Simulation summary

Na3AgO in R-3m | PBE+D3(BJ) | calculated max. energy gap near EF 0.304 eV | calculated highest occupied to lowest unoccupied eigenvalue gap 0.304 eV
ordered GeS0.5Te0.5 in Cm | HSE06@PBE | calculated max. energy gap near EF 0.649 eV | calculated highest occupied to lowest unoccupied eigenvalue gap 0.649 eV
ordered GaTe0.75Se0.25 in P3m1, sulfur atom occupying a selenium lattice site, substituted fraction x = 1/4 | r²SCAN | calculated max. energy gap near EF 0.496 eV | calculated highest occupied to lowest unoccupied eigenvalue gap 0.496 eV
ordered Ge0.5Si2.5N4 in Pm, neutral nitrogen vacancy (site 5 of 8), simulation box of 28 atoms | HSE06 | calculated max. energy gap near EF 2.055 eV | calculated highest occupied to lowest unoccupied eigenvalue gap 0.000 eV
ordered Ge1.5Si1.5N4 in P-6, neutral antisite silicon on the germanium sublattice, simulation box of 28 atoms | LDA | calculated max. energy gap near EF 3.194 eV | calculated highest occupied to lowest unoccupied eigenvalue gap 3.194 eV
SiGe2N4 in P21/m, antimony atom occupying a silicon lattice site, substituted fraction x = 1/4 | HSE03 | calculated max. energy gap near EF 2.162 eV | calculated highest occupied to lowest unoccupied eigenvalue gap 0.000 eV
NaH6TeO6F in R3 | mBJ | calculated max. energy gap near EF 5.867 eV | calculated highest occupied to lowest unoccupied eigenvalue gap 5.867 eV
InGaZnO4 in R3m | MS2 | calculated max. energy gap near EF 1.113 eV | calculated highest occupied to lowest unoccupied eigenvalue gap 1.113 eV [measured: InGaZnO4 (R-3m): band gap 3.27 eV (powder, optical gap)]
GeSi11 in P1 | SCAN (remark: doubtful: the k-points may have missed a band edge, or a crossing of bands) | calculated max. energy gap near EF 0.860 eV | calculated highest occupied to lowest unoccupied eigenvalue gap 0.860 eV
Na2AgBi3S6 in P-1 | PBE+D3(BJ) | calculated max. energy gap near EF 0.800 eV | calculated highest occupied to lowest unoccupied eigenvalue gap 0.800 eV
tantalum(V) oxide in Pmmn, hafnium atom occupying a tantalum lattice site, Hf doping level: 12.5% | PBE (remark: doubtful: the moment doesn't fit the electron count, so bands are partly filled on this k-mesh) | calculated max. energy gap near EF 1.958 eV | calculated highest occupied to lowest unoccupied eigenvalue gap 0.000 eV [measured: undoped Ta2O5 (phase not stated): band gap 4.0 eV]
InGa2Al3N6 in P3m1 | PW91 | calculated max. energy gap near EF 1.144 eV | calculated highest occupied to lowest unoccupied eigenvalue gap 1.144 eV
zinc-blende cadmium(II) sulfide, neutral native cadmium interstitial, simulation box of 32 atoms | TPSS | calculated max. energy gap near EF 0.886 eV | calculated highest occupied to lowest unoccupied eigenvalue gap 0.764 eV [measured: undoped CdS (sphalerite, F-43m): band gap 2.4 eV]
ordered W0.25Mo0.75S2 in P-6m2 | PBEsol | calculated max. energy gap near EF 0.862 eV | calculated highest occupied to lowest unoccupied eigenvalue gap 0.862 eV
AlBN2 in P3m1, lead atom occupying an aluminum lattice site, substituted fraction x = 1/9 | HSE06@PBE | calculated max. energy gap near EF 2.353 eV | calculated highest occupied to lowest unoccupied eigenvalue gap 1.131 eV | net spin magnetisation per cell 0.999 μ_B | highest spin moment of any atom 0.147 μ_B
ordered Hf0.25Ti0.75O2 in Cm, nitrogen atom occupying an oxygen lattice site (site 2 of 8), N doping level: 4.17% | HSE06+D3(BJ) (remark: doubtful) | calculated max. energy gap near EF 2.220 eV
ordered ZnS0.75Se0.25 in P3m1 | HSE06@PBE | calculated max. energy gap near EF 2.743 eV | calculated highest occupied to lowest unoccupied eigenvalue gap 2.743 eV
alpha-Ga4GeO8, neutral oxygen vacancy (next to 4 Ga), simulation box of 26 atoms | PBEsol | calculated max. energy gap near EF 1.849 eV | calculated highest occupied to lowest unoccupied eigenvalue gap 1.849 eV
Ba2LaTaO6 in C2/m | PBE0@PBE | calculated max. energy gap near EF 6.086 eV | calculated highest occupied to lowest unoccupied eigenvalue gap 6.086 eV
tetragonal γ-lithium metaaluminate, neutral native aluminum interstitial, simulation box of 32 atoms | HSE06@PBE | calculated max. energy gap near EF 1.999 eV | calculated highest occupied to lowest unoccupied eigenvalue gap 1.299 eV | net spin magnetisation per cell 1 μ_B | highest spin moment of any atom 0.050 μ_B
zirconium chloronitride, neutral zirconium vacancy in a sheet, simulation box of 24 atoms | PBE0@PBE (remark: doubtful) | calculated max. energy gap near EF 2.176 eV | net spin magnetisation per cell 2 μ_B
In2AlP3 in P3m1 | PBEsol | calculated max. energy gap near EF 1.290 eV | calculated highest occupied to lowest unoccupied eigenvalue gap 1.290 eV
PbSnS2 in Amm2 | r²SCAN+rVV10 | calculated max. energy gap near EF 0.747 eV | calculated highest occupied to lowest unoccupied eigenvalue gap 0.747 eV [measured: PbSnS2 (Pnma): optical gap 1.05 eV]
GeSiO4 in Cmmm, Al substituting for Si, 1 in 4 | LDA | calculated max. energy gap near EF 3.457 eV | calculated highest occupied to lowest unoccupied eigenvalue gap 0.000 eV